[PBEsol] Nb3Sb (space group Pm-3n), +2% [001] uniaxial strain, lateral dimensions fixed: computed band gap = 0.0 eV; vs measured: unstrained Nb3Sb (Pm-3n): band gap 0 eV (a metal, no gap)